V3Cu2 (I4/mmm), at 6 GPa by AM05 -> atomic volume 12 Å³/atom
CaTiNbIr2 (I-4m2) by revTPSS -> atomic volume 20 Å³/atom
alpha-NaFeO2-type SrHfN₂ (R3̄m) by r2SCAN (remark: without LO-TO splitting) -> highest Γ-point phonon frequency 615 cm-1
Pb₄STe₃ (C2/m) by r²SCAN+rVV10 -> atomic volume 32 Å³/atom
intermetallic LaZnGa₂Al₄ (P4/mmm) by HSE06 -> atomic volume 19 Å³/atom
intermetallic RuAg₄ (R3̄m) by r²SCAN+rVV10 -> magnetic moment per atom 0.3 μ_B/atom
Na2ZnSnSeTe3 (Cm) by vdW-DF2 -> heat of formation -0.6 eV per atom
WTiSiN (Pmm2) by r2SCAN -> DOS within ~0.2 eV of EF 0.314 states/eV per atom, average vF 4.535 10⁵ m/s, direction-averaged Drude plasma frequency 3.930 eV, directionally averaged resistivity–mean free path product 16.45 10⁻¹⁶ Ω m²
scheelite-type BaMoO4 (I41/a), +1.5% biaxial strain in the (001) plane by vdW-DF -> atomic volume 18 Å³/atom [lab value: unstrained BaMoO4 (I41/a): volume = 16.67 Å³/atom (298 K, diffraction)]
Li2InBr3 (P-4m2), at 4 GPa by LDA -> lowest zone-center optical phonon frequency (negative if imaginary) 25.41 cm-1, mean high-frequency relative permittivity 4.668, orientationally averaged refractive index in the long-wavelength limit 2.160, signed birefringence (nε − nω) -0.172
Te₄AsP₃I₄ (P3m1) by rVV10 -> atomic volume 31 Å³/atom
CdZnI₃Br (P1) by rVV10 -> lowest zone-center optical phonon frequency (negative if imaginary) 25.64 cm-1
NaZrAsO5 (C2/c) by r2SCAN -> static εr 17
sodium gold barium selenide (NaAuBaSe₂) (P2/c) by optPBE-vdW -> heat of formation -1.3 eV per atom
intermetallic TiMo₃ (Fm3̄m) by PET-OMAD-S (machine-learned potential) -> ΔE relative to Immm 23.20 meV/atom
SrAu2GaSn (Imm2) by r²SCAN-L -> heat of formation -0.5 eV per atom